According to DFT-LDA, NbScO4 in P-4m2 has a computed min. direct gap of 2.011 eV. Experimentally, NbScO4 (P2/c) has an optical gap of 4.8 eV (from a fit with excitons, not a Tauc plot, at room temperature, by diffuse reflectance, on a powder).
At the HSE level, LuYSc2O6 in P4/mmm (on the lattice of LuYAl2O6) shows a computed min. direct gap of 3.965 eV.
According to HSE06@PBE, BiNbLi2O6 in R3 (+3.6% (0001) biaxial strain) has a computed min. direct gap of 2.664 eV.
According to HSE06@PBE, Zn2STe in P-4m2 (-1% (001) biaxial strain) has a computed min. direct gap of 1.699 eV.
At the GGA-PBE level, wurtzite ZnO in P63mc (+2% uniaxial strain along [0001]) shows a computed min. direct gap of 0.667 eV. As measured, unstrained ZnO (P63mc) has a band gap of 3.35 eV (300 K).
According to GGA-PBEsol, HfZr3O8 in Amm2 (+3% biaxial strain in the (001) plane) has a computed min. direct gap of 3.542 eV.
At the PBE+D3(BJ) level, AlGaAs2 in P-4m2 shows a computed min. direct gap of 1.109 eV.
At the GGA-PBE level, Ti2CO2 in I-4m2 (pressure: 12 GPa) shows a computed min. direct gap of 0.669 eV.
According to DFT-LDA, LuScO2Cl2 in P4mm has a computed min. direct gap of 4.004 eV.
At the HSE06@PBE level, ZrAl2MgO6 in Imm2 shows a computed min. direct gap of 5.662 eV.
At the HSE06@PBE level, AlGaN2 in P3m1 (-2.4% (0001) biaxial strain) shows a computed min. direct gap of 4.121 eV.
According to HSE, TaAlBa2O6 in P4/mmm has a computed min. direct gap of 2.587 eV.
According to PBEsol+D3(BJ), Sb2S3 in C2/m has a computed min. direct gap of 0.774 eV. When Sb2S3 (Pnma) is measured, the smallest direct gap is 1.72 eV (single crystal, direct, optical absorption).
At the GGA-PBEsol level, ZnSiN2 in R-3m shows a computed min. direct gap of 2.809 eV.
At the GGA-PBE level, HfSi3O8 in Immm shows a computed min. direct gap of 3.634 eV.
According to r²SCAN, luzonite-type GaIn3As4 in P-43m has a computed min. direct gap of 0.204 eV. When In0.75Ga0.25As (alloy, F-43m) is measured, the band gap is 0.57 eV (12 K, band-to-band photoluminescence peak).
At the GGA-PBE level, tetragonal TiBaO3 in P4mm (-1.2% (001) biaxial strain) shows a computed min. direct gap of 2.465 eV. Experimentally, unstrained TiBaO3 (tetragonal, P4mm) has a smallest direct gap of 3.13 eV (single crystal, 298 K, from k^2 extrapolation, optical absorption edge).
At the HSE06@PBE level, GeSiN2 in R3m (+2% biaxial strain in the (0001) plane) shows a computed min. direct gap of 3.023 eV.
At the HSEsol level, cuprite (Cu2O) shows a computed min. direct gap of 2.076 eV. In the lab, Cu2O (Pn-3m) shows a band gap of 2.17 eV (0 K, direct).
According to HSE03, AlGaPAs in Pmm2 (-0.5% (001) biaxial strain) has a computed min. direct gap of 1.974 eV.
According to HSE06@PBE, Si2N2O in Cmc21 (+2% uniaxial strain along [010]) has a computed min. direct gap of 6.357 eV.
At the HSE06@PBE level, trigonal Se in P3221 shows a computed min. direct gap of 1.090 eV. Measurements on it find a smallest direct gap of 1.95 eV (at an unstated temperature).
According to HSE06@PBE, InGaS2 in P-6m2 has a computed min. direct gap of 1.820 eV.
At the revPBE level, MoW3Se12 in P4 (pressure: 1 GPa) shows a computed min. direct gap of 0.340 eV.
At the PBE0@PBE level, SnSi3O8 in P1 shows a computed min. direct gap of 6.530 eV.
According to HSEsol, Ba3O2Se in P-3m1 has a computed min. direct gap of 2.669 eV.
According to r²SCAN, ZnInSiN3 in Cc (+2.4% (001) biaxial strain) has a computed min. direct gap of 2.175 eV.
According to GW (G0W0@PBE), BeLiAs in P4/nmm (uniaxial strain ∥ [100]: +2%, transverse dimensions constant) has a computed min. direct gap of 1.830 eV.
According to LAK, TiGeO4 in Pnc2 (lattice parameters set to SnGeO4 values) has a computed min. direct gap of 2.774 eV.
At the HSE06@PBE level, TaLi7O6 in R3 (+1.5% biaxial strain in (0001), no Poisson relaxation) shows a computed min. direct gap of 6.470 eV.
At the GW (G0W0@LDA) level, TiSrO3 in R3m shows a computed min. direct gap of 3.949 eV. Experiment gives TiSrO3 (cubic perovskite, Pm-3m) a smallest direct gap of 3.77 eV (single crystal, 300 K, spectroscopic ellipsometry).
According to GGA-PBEsol, AlScGaInSe6 in R3 has a computed min. direct gap of 0.882 eV.